{"compound": "SrRuP", "space_group": "P4/nmm, tetragonal", "system": "-1.6% equibiaxial strain in (001)", "method": "r²SCAN", "remark": "without LO-TO splitting", "highest phonon wavenumber at q = 0 (without LO–TO splitting) [1/cm]": 377}
{"compound": "MgCuZnCdSe4", "space_group": "I-4, tetragonal", "method": "AM05", "remark": "doubtful: it includes the strain energy of another functional's geometry", "formation energy per atom [eV atom⁻¹]": -0.57}
{"compound": "RbCdTlCl6", "space_group": "P312, trigonal", "method": "PET-MAD-S 1.6 (machine-learned potential)", "second-order elastic constant C44 [GPa]": 7.34, "isotropic Poisson ratio (VRH)": 0.318, "longitudinal sound speed in the polycrystalline material [km/s]": 2.622, "transverse acoustic velocity vT in polycrystalline form [km/s]": 1.354, "θD^el [K]": 141.2}
{"compound": "CaOsRuO6", "space_group": "P312, trigonal", "system": "constrained to the SrOsRuO6 lattice", "method": "GW (G₀W₀@r2SCAN)", "calculated E_gap [eV]": 0.41}
{"compound": "TiRh2Ga", "space_group": "I4/mmm, tetragonal", "method": "LAK", "formation energy per atom [eV atom⁻¹]": -0.93}
{"compound": "Cs2PbZn2Se3S", "space_group": "Cm, monoclinic", "method": "HSE", "remark": "without LO-TO splitting", "highest phonon wavenumber at q = 0 (without LO–TO splitting) [1/cm]": 243}
{"compound": "VNb", "space_group": "Fd-3m", "system": "on the lattice of TaNb", "method": "GGA-PBEsol", "remark": "without LO-TO splitting", "highest phonon wavenumber at q = 0 (without LO–TO splitting) [1/cm]": 179}
{"compound": "Ga2AlN3", "space_group": "I-4m2, tetragonal", "system": "under 2.5 GPa pressure", "method": "B3LYP", "calculated lowest direct bandgap [eV]": 4.301, "experiment": "Ga2AlN3 (alloy, P63mc): band gap = 4.09 eV (film, photoluminescence peak)"}
{"compound": "Pd2AuZn3", "space_group": "P4/mmm, tetragonal", "system": "+1% equibiaxial strain in (001)", "method": "revTPSS", "density of states within about 0.2 eV of the Fermi energy [states/eV per atom]": 0.318}
{"compound": "RbAuF6", "space_group": "R-3m, rhombohedral", "system": "constrained to the CsAuF6 lattice", "method": "GGA-PBEsol", "remark": "without LO-TO splitting", "highest phonon wavenumber at q = 0 (without LO–TO splitting) [1/cm]": 611}
{"compound": "Sr2ZnGe3", "space_group": "Cm, monoclinic", "method": "GGA-PBEsol", "B0 [GPa]": 47}
{"compound": "AlB2-type VB2", "method": "LDA (VWN)", "calculated E_gap [eV]": 0.00, "experiment": "band gap = 0 eV (a metal, no gap)"}
{"compound": "CaAl2Te4", "space_group": "P4/nbm", "method": "r²SCAN", "CBM effective mass [m_e]": 0.28}
{"compound": "HgInPTe", "space_group": "R3m", "system": "+3% biaxial strain in the (10-10) plane", "method": "PET-MAD-S 1.6 (machine-learned potential)", "frequency of the lowest Γ-point optical mode (negative values denote imaginary frequencies) [1/cm]": 34.17}
{"compound": "Lu2C3N6", "space_group": "C2/m, monoclinic", "method": "GGA-PBEsol", "remark": "without LO-TO splitting", "highest phonon wavenumber at q = 0 (without LO–TO splitting) [1/cm]": 2114, "experiment": "Lu2C3N6 (R-3c): highest zone-centre phonon = 2080 cm⁻¹ (infrared)"}
{"compound": "ScIr2CuB2", "space_group": "Cmmm, orthorhombic", "method": "GGA-PBEsol", "θD^el [K]": 439.7}
{"compound": "AgGa2Ge", "space_group": "P4/mmm, tetragonal", "method": "r²SCAN", "remark": "doubtful: it relaxed to a cell whose proportions differ from the given one's by over 8%", "directionally averaged resistivity–mean free path product [10⁻¹⁶ Ω m²]": 8.069, "basal-plane resistivity scaling figure of merit (ρ0λ) [10⁻¹⁶ Ω m²]": 8.480, "(ρλ)_c [10⁻¹⁶ Ω m²]": 7.356, "isotropic Poisson ratio (VRH)": 0.470, "longitudinal sound speed in the polycrystalline material [km/s]": 3.272, "transverse acoustic velocity vT in polycrystalline form [km/s]": 0.772}
{"compound": "Mg2AgInSe4", "space_group": "I-42m, tetragonal", "method": "LAK", "volume [Å3/atom]": 28.1}
{"compound": "Ga2TeS", "space_group": "P6_3mc, hexagonal", "system": "+1.6% equibiaxial strain in (0001)", "method": "rVV10", "strain energy per atom [meV atom⁻¹]": 3.702, "avg. in-plane stress (+ = tension) [GPa]": 1.334}
{"compound": "K6Au2IBr3", "space_group": "C2, monoclinic", "method": "r²SCAN", "calculated E_gap [eV]": 3.70}
{"compound": "Lu2AuO2", "space_group": "I4/mmm, tetragonal", "method": "MACE-MPA-0 (machine-learned potential)", "remark": "doubtful: it relaxed to a cell whose proportions differ from the given one's by over 8%", "B0 [GPa]": 69}
{"compound": "LuCuSi", "space_group": "P6_3mc, hexagonal", "system": "+3% equibiaxial strain in (0001)", "method": "PET-OMat-S (machine-learned potential)", "remark": "without LO-TO splitting", "highest phonon wavenumber at q = 0 (without LO–TO splitting) [1/cm]": 290}
{"compound": "Ba2ZnCd", "space_group": "Fm-3m, cubic", "method": "SevenNet-0 (machine-learned potential)", "frequency of the lowest Γ-point optical mode (negative values denote imaginary frequencies) [1/cm]": 48.67}
{"compound": "W2B", "space_group": "I4/mcm, tetragonal", "system": "-1.5% equibiaxial strain in (110)", "method": "optB88-vdW", "calculated E_gap [eV]": 0.00, "experiment": "unstrained W2B (I4/mcm): band gap = 0 eV (a metal, no gap)"}